DFT results

At the HSE06 hybrid DFT level, Be<sub>3</sub>MgTe<sub>4</sub> (P-43m) (remark: doubtful: it includes the strain energy of another functional's geometry) shows an energy relative to the composition-weighted average of BeTe and MgTe in their F-43m forms of 70.26 meV atom⁻¹.
At the DFT (PBEsol) level, InMg<sub>2</sub>N (P6<sub>3</sub>/mmc) shows a c<sub>33</sub> of 101.9 GPa, a c<sub>44</sub> of 4.72 GPa and a Voigt-Reuss-Hill Poisson ratio ν<sub>VRH</sub> of 0.332.
According to HSE06 hybrid DFT, In<sub>5</sub>AuBa (P4/mmm) has a lowest zone-center optical phonon frequency (negative if imaginary) of 35.96 cm^-1.
According to PBEsol+DMFT, CrMo<sub>2</sub>TaN<sub>2</sub> (P4mm) has a calculated E<sub>g</sub> of 0.00 eV.
At the r2SCAN meta-GGA level, Au<sub>2</sub>ScLuO<sub>6</sub> (P2/m) (+4.5% biaxial strain in the (100) plane, other dimensions held) shows a lowest zone-center optical phonon frequency (negative if imaginary) of -30.50 cm^-1.
At the DFT (PBEsol) level, MgZn2Se2Te (Cmc21) shows an atomic volume of 25.5 Å³/atom.
At the DFT-LDA level, Al<sub>5</sub>P<sub>3</sub>Bi<sub>2</sub> (R3m) (on the lattice of Al5P3Sb2) shows a near-Fermi-level density of states (DOS, window half-width ≈ 0.2 eV) of 0.096 states/eV per atom.
According to HSE06 hybrid DFT, Ga<sub>3</sub>NPSb (P1) has a calculated E<sub>g</sub> of 0.00 eV.
At the r2SCAN meta-GGA level, TlIn<sub>2</sub>RbSe<sub>4</sub> (P-6m2) (-1% biaxial strain in the (10-10) plane) shows a static dielectric constant ε<sub>0</sub> of 18.3.
According to DFT (PBEsol), SnZn<sub>2</sub>SiSbAs<sub>3</sub> (P1) has a heat of formation of -0.10 eV per atom.
At the DFT-LDA level, TaIr3 (P63/mmc) shows a calculated E<sub>g</sub> of 0.00 eV.
According to r2SCAN meta-GGA, CdMgSSe (R3m) (-1.5% biaxial strain in the (0001) plane) has a calculated min. direct gap of 1.833 eV.
According to rMS-RPBEl, Sn2GeSi9 (P3m1) has a heat of formation of 0.13 eV per atom.
At the DFT (PBEsol) level, CuAuCdGeS3Te (P1) shows an atomic volume of 22.4 Å³/atom.
At the vdW-DF3-opt1 level, SnInCu (P4<sub>2</sub>/mmc) shows a near-Fermi-level density of states (DOS, window half-width ≈ 0.2 eV) of 0.338 states/eV per atom.
According to TASK, SrSn4 (I4/mmm) has a calculated E<sub>g</sub> of 0.00 eV. In experiments on SrSn4 (Cmcm), the band gap is 0 eV (a metal, no gap).